Calculated properties

| formula | space group | case | method | mean atomic volume [Å3/atom] | lab value |
|---|---|---|---|---|---|
| CuGaO2 | R3m | at 6 GPa | WC | 11 | CuGaO2 (R-3m) at ambient pressure: volume = 11.32 Å³/atom (diffraction) |
| VAuO$_4$ | C2/c, #15 | - | PBE+U | 18 | - |
| ordered AgInSe$_{0.5}$Te$_{1.5}$ | Amm2, #38 | - | PET-MAD-S 1.6 (machine-learned potential) | 33 | - |
| TaTiGeSi$_3$ | C222, #21 | biaxial ε$_∥$ = -1.5%, (010) plane | PET-OMat-S (machine-learned potential) | 15 | - |
| ordered Mg$_{0.5}$Zn$_{0.5}$O | C2/m, #12 | +1% uniaxial deformation along [001] | GGA-PBEsol | 10 | - |
| Sn$_4$Ni$_7$ | P$\bar{6}$m2, #187 | - | PET-OMat-S (machine-learned potential) | 15 | - |
| ordered Ge$_{0.5}$Si$_{0.5}$O$_2$ | P$\bar{4}$2$_1$m, #113 | biaxial ε$_∥$ = -1.2%, (001) plane | rigid-ion Morse (force field) | 9 | - |
| ordered Mg$_{0.5}$Cd$_{0.5}$Te | P3m1, #156 | at 4 GPa | GGA-PBEsol | 31 | - |
| ordered Cs$_{0.5}$Rb$_{0.5}$Cl | P$\bar{3}$m1, #164 | - | DFT-LDA | 35 | - |
| BiPtRhLi | F$\bar{4}$3m, #216 | - | MACE-MPA-0 (machine-learned potential) | 17 | - |
| WTa$_3$C$_2$N$_2$ | Cm, #8 | biaxial ε$_∥$ = -2.4%, (100) plane | GGA-PBE | 11 | - |
| zinc-blende ZnSe | F-43m | - | PET-MAD-S 1.6+D3(BJ) (machine-learned potential) | 22 | volume = 22.76 Å³/atom (diffraction) |
| kesterite Cu2ZnSnSe4 | I-4 | -1% biaxial strain in the (001) plane | PET-OMat-S+D3(BJ) (machine-learned potential) | 23 | unstrained Cu2ZnSnSe4 (I-42m): volume = 22.93 Å³/atom (diffraction) |
| CuNi$_6$Co | P4/mmm, #123 | +0.8% uniaxial deformation along [001] | GGA-PBEsol | 11 | - |
| strontium titanate | Imma, #74 | biaxial ε$_∥$ = -0.8%, (001) plane | DFT-LDA | 11 | unstrained SrTiO3 (Pm-3m): volume = 11.85 Å³/atom (diffraction) |
| α-CsPbI3 | Pm-3m | at 4 GPa | GGA-PBE | 44 | CsPbI3 (Pnma) at ambient pressure: volume = 44.39 Å³/atom (293 K, diffraction) |
| ordered NiGe$_{0.5}$Si$_{0.5}$ | Pmc2$_1$, #26 | biaxial ε$_∥$ = -1.5%, (001) plane | PET-MAD-S 1.6 (machine-learned potential) | 12 | - |
| chalcopyrite copper aluminum ditelluride | - | - | PET-OMAD-S (machine-learned potential) | 27 | - |
| Co3NiCu4 | C2 | +1% biaxial strain in the (100) plane | GGA-PBEsol | 11 | - |
| ordered Cd$_{0.5}$Hg$_{0.5}$Se$_{0.75}$Te$_{0.25}$ | Pm, #6 | - | MACE-MPA-0 (machine-learned potential) | 32 | - |
| Pd$_3$Zn$_2$ | Fmmm, #69 | - | PET-OMAD-S (machine-learned potential) | 14 | - |
| Pb3S2Se | I4/mmm | - | SevenNet-0 (machine-learned potential) | 28 | - |
| Ga$_6$Fe$_6$Tm | Immm, #71 | - | GGA-PBE | 14 | - |
| K5NaSe3 | P-62m | - | WC | 35 | - |